Calculated properties

Q: What does r²SCAN give for the (101) surface of BaMn2Ge2 (I4/mmm) (7.7 Å film)?
A: The net magnetic moment is 1.02 μB/atom.

Task: estimate the LDA result for manganese platinum selenide (MnPtSe₄) (C2/m, monoclinic) (remark: not the ground state).
Answer: net magnetic moment 0.46 μB/atom

Q: What does HSE06 give for the (110) facet of cobalt chromium telluride (CoCr₂Te₄) (C2/m, monoclinic) (film 11.2 angstroms in thickness)?
A: The net magnetic moment is 1.04 μB/atom.

Task: estimate the PBEsol result for trirutile VTa₂O₆ (remark: not the ground state).
Answer: net magnetic moment 0.32 μB/atom

Task: estimate the r²SCAN result for zinc chromium oxide (Zn₂Cr₃O₈) (C2/m, monoclinic).
Answer: net magnetic moment 0.46 μB/atom

Task: estimate the SCAN+rVV10 result for a two-dimensional (2D) nanosheet of MnSeTe (P3m1, trigonal) (2-layer).
Answer: net magnetic moment 1.02 μB/atom

Task: estimate the GAM result for the (0001) facet of intermetallic MnPt₃ (P6₃/mmc, hexagonal) (film 6.7 angstroms in thickness).
Answer: net magnetic moment 1.23 μB/atom

Q: What does HSE06 give for the (001) surface of Ni8Sb (I4/mmm) (5.4 Å film) (remark: doubtful: the cells may be in different spin or electronic states, so their differences needn't come from the stated change)?
A: The net magnetic moment is 0.79 μB/atom.

Q: What does PBEsol give for the (110) facet of intermetallic Ir₂CoZn (P4mm, tetragonal) (film 5.7 angstroms in thickness)?
A: The net magnetic moment is 0.44 μB/atom.

Task: estimate the r²SCAN+SOC result for L12 CrPt3 (Pm-3m).
Answer: net magnetic moment 0.75 μB/atom
In experiments on CrPt3 (Pm-3m), the net moment is 0.63 μB/atom (from the magnetisation, on an annealed alloy).

Q: What does PBEsol give for the (010) surface of Zr2VCN2 (Imm2) (6.7 Å film)?
A: The net magnetic moment is 0.07 μB/atom.

Q: What does r²SCAN give for MnGa3 (Fmmm)?
A: The net magnetic moment is 0.83 μB/atom.

Q: What does mBEEF give for CrSbS₃ (Pnma, orthorhombic)?
A: The net magnetic moment is 0.60 μB/atom.

Task: estimate the mBEEF result for the (111) surface of Co3Ni (Pm-3m) (6.0 Å film).
Answer: net magnetic moment 1.56 μB/atom

Task: estimate the PBEsol+SOC result for the (101̄0) facet of intermetallic Ir₅Co (P6̄2m, hexagonal) (film 4.0 angstroms in thickness) (remark: not the ground state).
Answer: net magnetic moment 0.44 μB/atom

Q: What does vdW-DF-C09 give for the (101̄0) facet of intermetallic Ru₃Co (P6₃/mmc, hexagonal) (film 9.1 angstroms in thickness)?
A: The net magnetic moment is 0.18 μB/atom.